| compound | symmetry | system | method | remark | result | measured |
|---|---|---|---|---|---|---|
| antimony telluride (Sb2Te3) | R-3m | -1.5% biaxial strain in the (0001) plane, other dimensions held | r²SCAN+rVV10 | - | calculated smallest direct gap 0.286 eV | - |
| PtPdSi2 | P21/m | - | PW91 | doubtful: it includes the strain energy of another functional's geometry | E_f -0.58 eV per atom | - |
| InGaS3 | R32 | -0.8% biaxial strain in the (0001) plane | GGA-PBEsol | - | average electron effective mass 0.08 m_e | - |
| gallium aluminum antimonide Ga2AlSb3 | P3m1 | - | HSE06@PBE | - | calculated smallest direct gap 0.893 eV | - |
| MoSTe | - | 2D sheet, -2% uniaxial strain along a shortest lattice vector | r²SCAN | doubtful | ionization energy 6.08 eV | - |
| ordered AlAs0.25Sb0.75 | P3m1 | - | rSCAN | - | average electron effective mass 0.13 m_e | - |
| BaI2 | Fm-3m | - | GGA-PBEsol | - | Poisson's ratio (Voigt–Reuss–Hill average) 0.339; longitudinal acoustic velocity (polycrystalline average) 2.629 km s⁻¹; polycrystalline shear wave velocity 1.297 km s⁻¹; Debye temperature from elastic constants 121.7 K | - |
| tetragonal barium titanate | - | +3% biaxial strain in the (100) plane, other dimensions held | revPBE | doubtful | directionally averaged hole effective mass (harmonic mean) 1.246 m_e | - |
| cobalt gold selenide CoAuSe4 | P2_1/c | +2% biaxial strain in the (001) plane | GGA-PBE | - | distance from Au to its farthest first-shell neighbor 3.055 Å; ε⊥ (normal to the (001) plane) -1.449 % | - |
| HfSi2N4 | R3m | - | r²SCAN+rVV10 | doubtful | directionally averaged hole effective mass (harmonic mean) 0.848 m_e | - |
| CCrN2Zr2 | P-3m1 | - | vdW-DF | - | density of electronic states g(E) within roughly 0.2 eV on either side of the Fermi level 0.269 states/eV per atom; spin polarization near the Fermi level -29.39 %; largest on-site spin moment 2.362 μ_B | - |
| ordered Sn0.8Ge0.2S0.6Te0.4 | R3m | +0.5% biaxial strain in the (0001) plane | GGA-PBE | - | volume per atom 27.3 Å³/atom | - |
| ordered InSbS1.5Te1.5 | - | 2D sheet | AM05 | - | calculated smallest direct gap 0.417 eV | - |
| cuprite (cuprous oxide) | - | - | rev-vdW-DF2 | - | volume per atom 13.1 Å³/atom | volume = 12.97 Å³/atom (diffraction) |
| ordered In0.5Al0.5N | P3m1 | - | CHGNet 0.3.0+D3(BJ) (machine-learned potential) | without LO-TO splitting | highest Γ-point phonon frequency 666 cm⁻¹ | - |
| MnPdSe2Te2 | P2/m | - | r²SCAN | doubtful: it includes the strain energy of another functional's geometry | E_f -0.37 eV per atom | - |